DFT results

tetragonal PtAl3 intermetallic (P4/mmm, no. 123) was studied in DFT-r2SCAN, where its atomic volume equals 15.3 Å3/atom. 39R-SiC (R3m) (+3% biaxial strain in the (11-20) plane) was studied in MACE-MPA-0 (machine-learned potential), where its atomic volume equals 11.1 Å3/atom. In experiments on unstrained SiC (P3m1), the volume is 10.35 Å³/atom (diffraction). GaBiO4 (P3121) was studied in PBE+D3(BJ), where its atomic volume equals 15.7 Å3/atom. Within DFT (LDA), GeSiN2O (P21) (-1% biaxial strain in the (100) plane) is found to have an atomic volume of 12.5 Å3/atom.